rhombohedral Al4 In1 Sb5 (R3m, No. 160), under 2 GPa pressure by PBEsol -> volume per atom 29.3 Å³/atom
spinel Si3N4, under 4 GPa pressure by PET-MAD-S 1.6 (machine-learned potential) -> volume per atom 8.1 Å³/atom [experiment: Si3N4 (P63/m) at ambient pressure: volume 10.40 Å³/atom (295 K, diffraction)]